First-principles data

Compound; Space group; System; lab value; Theory; Volume [Å³ per atom]
orthorhombic Be4MgSe4Te; Imm2, no. 44; -; -; HSE06; 19.8
NaLuP2O6; R3; -; -; WC; 13.4
rhombohedral bismuth telluride; -; at a pressure of 3 GPa; Bi2Te3 (R-3m) at ambient pressure: volume = 33.95 Å³/atom (diffraction); PET-OMAD-S+D3(BJ) (machine-learned potential); 29.8
orthorhombic FrPdH; Cmcm, no. 63; -; -; PET-MAD-S 1.6 (machine-learned potential); 28.0
tetragonal PtAuAgIn; P42/mmc, no. 131; -; -; OFR2; 17.1
KLaO2; P63/mmc; -; KLaO2 (R-3m): volume = 18.49 Å³/atom (diffraction); HSE06; 18.7
LaYGaSi; F-43m; -; -; r2SCAN; 24.3
Ru5Ni; P-6m2; -; -; PBEsol; 12.9